Compound & Space group & System & measured & Method & Remark & Highest optical phonon frequency at Γ [cm^-1] \\
\hline
Fe5 Ni1 & No. 123 & +3% uniaxial strain along [001] & - & DFT-r2SCAN & not the ground state; without LO-TO splitting & 270 \\
ordered Mg$_{0.25}$Hg$_{0.25}$Zn$_{0.5}$Se & No. 121 & - & - & DFT-r2SCAN & without LO-TO splitting & 307 \\
Mg1 O8 S2 Sr1 & No. 148 & -1.5% biaxial strain in the (0001) plane & - & HISS & without LO-TO splitting & 1251 \\
F1 K2 Nb1 O3 & No. 107 & - & - & DFT-r2SCAN & without LO-TO splitting & 793 \\
LiGeNO & Pmmn & - & - & DFT-PBEsol & without LO-TO splitting & 737 \\
zincblende InSb & No. 216 & +3.6% uniaxial strain along [110], other dimensions held & unstrained InSb (F-43m): highest zone-centre phonon = 184.8 cm⁻¹ & GAM & without LO-TO splitting & 150 \\
CoZn3 & I4/mmm & on the lattice of CoPt3 & - & DFT-r2SCAN & without LO-TO splitting & 177 \\
Ag1 Cs3 Te1 & No. 176 & -0.5% uniaxial strain along [0001] & - & DFT-PBEsol & without LO-TO splitting & 162 \\